Calculated properties

Formula & Symmetry & System & Theory & Remark & Result & experiment \\
\hline
RbScGaF₇ & No. 71 & - & SevenNet-l3i5+D3(BJ) (machine-learned potential) & - & Hill-averaged shear modulus G_H 36.13 GPa; polycrystalline Young's modulus (Hill) 94.51 GPa; max. Γ phonon freq. (computed cell) 566.5 cm^-1; total-energy difference E − E(ordered Amm2) -9.820 meV atom⁻¹; Poisson's ratio (Voigt–Reuss–Hill average) 0.308; longitudinal wave speed c_L in a polycrystal 5.686 km/s & - \\
TiBr₂I₂ & No. 65 & +3.6% shear deformation between [001] and [100] & r²SCAN+D3(BJ) & - & computed direct band gap 0.458 eV & - \\
L10 FeNi2Ga & I4/mmm & - & PET-OMat-S (machine-learned potential) & - & bulk elastic modulus 163 GPa & - \\
WMoSe₄ & No. 35 & - & LDA & doubtful: it includes the strain energy of another functional's geometry & formation energy from the elements -0.7 eV per atom & - \\
pyrite platinum dinitride & - & biaxially strained by -0.5% in the (111) plane & N12 & - & hole eff. mass (directional harmonic avg.) 0.269 m_0; strain energy 0.886 meV atom⁻¹; avg. in-plane stress (+ = tension) -2.719 GPa & - \\
CoPt₃ & No. 129 & with the lattice vectors of CoMn₃ & r²SCAN+rVV10 & doubtful & highest spin magnetic moment among all atomic sites 1.533 Bohr magnetons & unstrained CoPt3 (L1_2 ordered, Pm-3m): ordered moment 1.64 μB (for Co, bulk, chemically ordered, polarized neutron scattering) \\
VPt & No. 221 & - & GAM & - & mean atomic volume 16 Å^3/atom & VPt (P4/mmm): volume 14.08 Å³/atom (diffraction) \\
Zn₂Si₂AsP₂Sb & No. 1 & - & PET-MAD-S 1.6 (machine-learned potential) & - & Hill-averaged shear modulus G_H 44.74 GPa; polycrystalline Young's modulus (Hill) 110.9 GPa; Poisson's ratio (Voigt–Reuss–Hill average) 0.239; longitudinal wave speed c_L in a polycrystal 5.504 km/s; shear sound speed (polycrystalline) 3.223 km/s; elastic Debye temperature θ_D 382.8 K & - \\
Cu₈Co & No. 139 & - & GAM & - & mean atomic volume 12 Å^3/atom & - \\
Cu₆Ga & No. 166 & - & PET-OMAD-S (machine-learned potential) & - & mean atomic volume 12 Å^3/atom & - \\
PuIn₂ & No. 227 & - & MACE-MPA-0 (machine-learned potential) & - & Hill-averaged shear modulus G_H 32.06 GPa; polycrystalline Young's modulus (Hill) 80.16 GPa; c11 99.66 GPa; c12 30.42 GPa; c44 30.45 GPa; Poisson's ratio (Voigt–Reuss–Hill average) 0.250 & - \\
PbSnBi₂ & No. 225 & - & HSE06 & doubtful: it includes the strain energy of another functional's geometry & formation energy from the elements 0.2 eV per atom & - \\
Cu₂SiSe₂Te & No. 44 & - & r²SCAN & - & hole eff. mass (directional harmonic avg.) 0.224 m_0 & - \\
As₄SO₇ & No. 2 & at 1.5 GPa & SOGGA & - & computed band-gap energy 2.7 eV & - \\
zirconium disilicide & No. 63 & uniaxially strained by +2.25% along [100] & LDA & - & reflectance at 589 nm 54.95 %; refractive index at 589 nm 4.360; absorption index k at 589 nm 3.159; refractive index at 193 nm 1.475; absorption index k at 193 nm 2.987 & unstrained ZrSi2 (Cmcm): refractive index 3.544 \\
MoPt₃ & No. 221 & biaxially strained by +1.5% in the (001) plane & LDA & doubtful & avg. Fermi velocity v_F 2.718 10⁵ m/s & - \\